Computed values

Crystal	Space group	System	Theory	Result	observed
PdPtGe	Pm	-1.6% biaxial strain in the (010) plane	DFT (PBE)	cell volume per atom 15.5 Å^3/atom	-
10H-SiC	No. 156	-	Vashishta (force field)	cell volume per atom 10.3 Å^3/atom	volume = 10.34 Å³/atom (diffraction)
InGa4P5	Imm2	+3% uniaxial strain along [100]	GFN1-xTB (tight binding)	energy relative to the unstrained structure 5.944 meV per atom; axial stress under uniaxial loading (tensile positive) 2.738 GPa	-
orthorhombic BaSrZr2O6	No. 25	-	SevenNet-0 (machine-learned potential)	wavenumber of the lowest-lying optical phonon at the Brillouin zone centre (negative if imaginary) 46.82 cm-1	-
rhombohedral Be3MgS3Se	No. 160	-	PET-OMat-S (machine-learned potential)	incompressibility 73 GPa	-
monoclinic Ni3Al4	No. 12	-2.4% isotropic strain within the (100) plane	DFT (PBEsol)	electronic density of states near the Fermi level (within about 0.2 eV) 0.460 states/eV per atom; energy relative to the unstrained structure 6.966 meV per atom; direction-averaged in-plane stress σip (positive for tension) -3.789 GPa	-
Mo2SSe3	P-6m2	+1.5% biaxial strain in the (0001) plane	HSE06@PBE	theoretical electronic band gap 0.79 eV	-
hexagonal Zr2N2S	No. 194	-	PET-MAD-S 1.6 (machine-learned potential)	elastic tensor component C44 52.31 GPa; ν (Hill average) 0.341; aggregate compressional wave velocity VP 6.531 km s⁻¹; vt (polycrystal) 3.211 km s⁻¹; Debye temperature ΘD from the average sound velocity 439.2 K	-